Co2NiSi6 in P-3m1 was studied in AM05, where its density of states within about 0.4 eV of the Fermi level equals 0.240 states/eV per atom.
A neutral V vacancy in ScV4N5 in P4/mmm (30-atom cell) was studied in PBE, where its density of states within about 0.4 eV of the Fermi level equals 0.492 states/eV per atom, its spin polarisation near the Fermi level equals -1.64 %, its net spin moment of the cell equals 1.825 μB and its largest spin moment on one atom equals 0.438 μB.
Within PBEsol, Ta4AlC3 MAX phase is found to have a density of states within about 0.4 eV of the Fermi level of 0.292 states/eV per atom.
Ag3AsO4 in P-43n was studied in revTPSS, where its density of states within about 0.4 eV of the Fermi level equals 0.326 states/eV per atom.
Within r2SCAN, a neutral Mn-on-P antisite in MnP in Pnma (simulation box of 32 atoms) is found to have a density of states within about 0.4 eV of the Fermi level of 0.495 states/eV per atom, a spin polarisation near the Fermi level of -31.41 %, a net spin moment of the cell of 26.74 μB and a largest spin moment on one atom of 2.243 μB.
Within PBE+U, P substituting for O (site 3 of 4) in TiV3O8 in P2/m (12.5% P) is found to have a density of states within about 0.4 eV of the Fermi level of 0.136 states/eV per atom, a spin polarisation near the Fermi level of 47.50 %, a net spin moment of the cell of 4.193 μB and a largest spin moment on one atom of 1.779 μB.
Within r2SCAN+rVV10, Cr2FeRuN in P4/mmm (remark: doubtful) is found to have a density of states within about 0.4 eV of the Fermi level of 1.078 states/eV per atom.
A neutral Co-on-Be antisite in BeCo2Si in Fm-3m (simulation box of 32 atoms) was studied in PBE, where its density of states within about 0.4 eV of the Fermi level equals 0.585 states/eV per atom, its spin polarisation near the Fermi level equals -11.41 %, its net spin moment of the cell equals 2.024 μB and its largest spin moment on one atom equals 0.997 μB.
A neutral Bi vacancy (next to 3 Bi and 3 S) in ordered Bi2Se0.5S0.5 in P-3m1 (simulation box of 36 atoms) was studied in PBE+D3(BJ), where its density of states within about 0.4 eV of the Fermi level equals 0.407 states/eV per atom.
Sb substituting for Te in CoNiTe2 in P-3m1 (8.33% Sb) was studied in PBEsol, where its density of states within about 0.4 eV of the Fermi level equals 0.804 states/eV per atom.
Within rSCAN, TiTaVSi6 in P2 is found to have a density of states within about 0.4 eV of the Fermi level of 0.296 states/eV per atom.
Within PBEsol, a neutral Si vacancy in α-WSi2 (simulation box of 27 atoms) is found to have a density of states within about 0.4 eV of the Fermi level of 0.336 states/eV per atom.
HfZr2TiN4 in Pmm2 was studied in SCAN, where its density of states within about 0.4 eV of the Fermi level equals 0.345 states/eV per atom.
Fe2GeO4 in Fd-3m was studied in LDA, where its density of states within about 0.4 eV of the Fermi level equals 0.467 states/eV per atom, its spin polarisation near the Fermi level equals -89.81 % and its largest spin moment on one atom equals 3.514 μB. As measured, Fe2GeO4 (Fd-3m) has an ordered moment of 4.05 μB (for Fe, the largest amplitude of a modulated moment, at 1.8 K, by neutron diffraction, on a powder).
Within PBEsol, TaMoN2 in P-3m1 is found to have a density of states within about 0.4 eV of the Fermi level of 0.376 states/eV per atom.
TaWS2Se2 in P3m1 was studied in LDA, where its density of states within about 0.4 eV of the Fermi level equals 0.350 states/eV per atom.
A neutral Ag vacancy in Li2AgSn in F-43m (simulation box of 32 atoms) was studied in PBE, where its density of states within about 0.4 eV of the Fermi level equals 0.296 states/eV per atom.
Within LDA, a neutral Zr-on-Ti antisite in ZrTiSe2Te2 in P2/m (biaxially strained by -0.8% in the (001) plane (ordered-cell indices), supercell of 24 atoms) is found to have a density of states within about 0.4 eV of the Fermi level of 0.332 states/eV per atom.
As substituting for Sb (next to 6 Cr) in Cr3NiSb4 in P-3m1 (6.25% As) was studied in LDA, where its density of states within about 0.4 eV of the Fermi level equals 0.711 states/eV per atom, its spin polarisation near the Fermi level equals -0.20 %, its net spin moment of the cell equals 31.72 μB and its largest spin moment on one atom equals 2.854 μB.
Within LDA, a neutral Ge-on-Si antisite (next to 4 C) in Si2CGe in R3m (simulation box of 32 atoms) is found to have a density of states within about 0.4 eV of the Fermi level of 0.200 states/eV per atom.
Within PBE+rVV10L, Ge at the Si position (site 4 of 4) in ordered Hf0.25Ti0.75Si in Pm (25% Ge-doped) is found to have a density of states within about 0.4 eV of the Fermi level of 0.399 states/eV per atom.
Within PBEsol, a neutral Ta-on-Si antisite (site 4 of 4) in TaSi2C3 in P3m1 (simulation box of 48 atoms) is found to have a density of states within about 0.4 eV of the Fermi level of 0.193 states/eV per atom.
Te at the Se position (next to 4 Mg and 2 Zn) in ordered Mg0.5Zn0.5Se in P4/mmm (1 in every 16 substituted) was studied in PBE, where its density of states within about 0.4 eV of the Fermi level equals 0.119 states/eV per atom.
Within PBEsol, a neutral Zn-on-Li antisite in LiZn3 in P63/mmc (24-atom cell) (remark: doubtful) is found to have a density of states within about 0.4 eV of the Fermi level of 0.204 states/eV per atom.
Within PBEsol, Hg at the Cd position (site 2 of 3) in BaCd11 in I41/amd (1 in every 22 substituted) (remark: doubtful: the average over energy may be far from the value at the Fermi level itself, and can even change the other way) is found to have a density of states within about 0.4 eV of the Fermi level of 0.263 states/eV per atom.
Hf3CoNiSi3 in Cmc21 was studied in r2SCAN+rVV10, where its density of states within about 0.4 eV of the Fermi level equals 0.559 states/eV per atom and its energy of mixing from Hf3Co2Si3 and Hf3Ni2Si3 in the Cmcm structure equals 3.236 meV/atom.
Hf2Ti2NbN5 in Imm2 was studied in r2SCAN, where its density of states within about 0.4 eV of the Fermi level equals 0.420 states/eV per atom.
Within PBEsol, a neutral single vacancy in β-Co (simulation box of 27 atoms) is found to have a density of states within about 0.4 eV of the Fermi level of 1.164 states/eV per atom, a spin polarisation near the Fermi level of -61.55 %, a net spin moment of the cell of 42.07 μB and a largest spin moment on one atom of 1.666 μB.
TiNi3-type ThPd3 in P63/mmc was studied in r2SCAN, where its density of states within about 0.4 eV of the Fermi level equals 0.210 states/eV per atom.
Sb at the Pb position (next to 6 Mg and 6 Pb) in MgPb2 in P-6m2 (1 in every 16 substituted) was studied in r2SCAN (remark: doubtful), where its density of states within about 0.4 eV of the Fermi level equals 0.414 states/eV per atom.
Within PBEsol, Fe at the Ni position in CoPt2NiAl4 in Amm2 (ε_biaxial = +1.5%, strain plane (001) in the ordered-cell basis, doping level 1/4) is found to have a density of states within about 0.4 eV of the Fermi level of 0.481 states/eV per atom, a spin polarisation near the Fermi level of 0.52 %, a net spin moment of the cell of 0.918 μB and a largest spin moment on one atom of 0.789 μB.
The neutral As self-interstitial in MgCuAs in P4/nmm (simulation box of 24 atoms) was studied in PBEsol, where its density of states within about 0.4 eV of the Fermi level equals 0.136 states/eV per atom.